Computed values

Cd2Pb3S2Te3 (Cm, no. 8), cell parameters taken from Pb3Zn2S2Te3
functional: HSE06
computed band gap: 0.64 eV

TiCaH4 (R-3m, no. 166), cell parameters taken from SrTiH4
functional: HSE06
computed band gap: 0.00 eV

BiNa2Tl (Pmmn, no. 59)
functional: LDA
remark: doubtful: the k-points may have missed a band edge, or a crossing of bands
computed band gap: 0.24 eV

InCaNO (Pca2_1, no. 29), cell parameters taken from CaGaNO
functional: HSE12
computed band gap: 2.95 eV

CoCa2TeO6 (P2_1/c, no. 14), ferromagnetic configuration
functional: r2SCAN
remark: doubtful
computed band gap: 1.54 eV

HgAg2GeS4 (I-42m, no. 121)
functional: GW (G₀W₀@HSE06)
computed band gap: 1.42 eV

BeHgPbSe4 (I-4)
functional: MN15-L
computed band gap: 0.58 eV

Al3Ir2Nb (P4/mmm, no. 123), cell parameters taken from NbNi2Al3
functional: rMS-RPBEl
computed band gap: 0.00 eV

body-centered cubic vanadium, (111) in-plane biaxial strain of +1%
functional: PBEsol
computed band gap: 0.00 eV
measured: unstrained V (Im-3m): band gap 0 eV (a metal, no gap)

Sn4CuAuPd4 (Pm, no. 6), under uniaxial strain of +1.2% in the [010] direction
functional: HSE06
computed band gap: 0.00 eV

Sc2YBN4 (Pmmm, no. 47)
functional: HSE06
computed band gap: 0.88 eV

Au5Mn (Pmmn, no. 59), (100) in-plane biaxial strain of -2.4%
functional: r2SCAN
computed band gap: 0.00 eV